Computed values

Task: estimate the PBEsol+D3(BJ)-ATM result for ZrTiO4 (I-4m2) (+2% biaxial strain in the (001) plane, other dimensions held).
Answer: calculated lowest direct bandgap 2.436 eV
Experimentally, unstrained ZrTiO4 (alloy, Pbcn) has a band gap of 3.65 eV (diffuse reflectance at room temperature).

Q: What does DFT (PBE) give for Sn3Ge4Te7 (C2/m) (+3% isotropic strain within the (010) plane)?
A: The E(ε) − E(0) is 13.86 meV per atom and the average of the two in-plane principal stresses (tension taken as positive) is 2.213 GPa.